DFT (r2SCAN) gives CoMnS2 (Pmc2_1) a volume of 19.6 Å³ per atom.
r2SCAN+rVV10 predicts that Pb6Al2Ge6O21 (P321) has a volume of 14.1 Å³ per atom.
hybrid DFT (HSE06) predicts that langasite-type Ba3Zn3(TeO6)(PO4)2 has a volume of 14.5 Å³ per atom. When it is measured, the volume is 14.28 Å³/atom (293 K, diffraction).
DFT (r2SCAN) gives MnZnAs (P2_1/m) a volume of 16.3 Å³ per atom.
r2SCAN+U gives Rb2CrO3 (Cmcm) a volume of 19.9 Å³ per atom.
DFT (r2SCAN) gives RhHg (Pm-3m) a volume of 16.8 Å³ per atom.
PBE0 gives BaPbHgF6 (P-6) a volume of 15.3 Å³ per atom.
r2SCAN+rVV10 predicts that As2SeS2 (Cc) has a volume of 26.4 Å³ per atom.
r2SCAN+rVV10 gives CrO2F2 (Fdd2) a volume of 15.7 Å³ per atom. Experiment gives CrO2F2 (P21/c) a volume of 12.49 Å³/atom (153 K, diffraction).
DFT (r2SCAN) predicts that W3Re2B2 (C2/c) (without spin polarization) has a volume of 12.6 Å³ per atom.
DFT (r2SCAN) predicts that Sr2HfGeO6 (I4/m) has a volume of 12.3 Å³ per atom.
DFT (r2SCAN) predicts that PbCu3V2O8Cl2 (Ibam) has a volume of 14.4 Å³ per atom. Experimentally, it has a volume of 14.53 Å³/atom (diffraction).
DFT-PBE predicts that CaHo2S4 (I-42d) (without spin polarization) has a volume of 20.8 Å³ per atom.
r2SCAN+U predicts that Co3O2(BO3) (P2/m) has a volume of 9.4 Å³ per atom. When Co3O2(BO3) (Pbam) is measured, the volume is 9.17 Å³/atom (diffraction).
DFT (r2SCAN) gives SrCaGa3Al (P3m1) a volume of 23.1 Å³ per atom.
DFT (r2SCAN) gives NaIr2Si2 (I4/mmm) a volume of 16.2 Å³ per atom.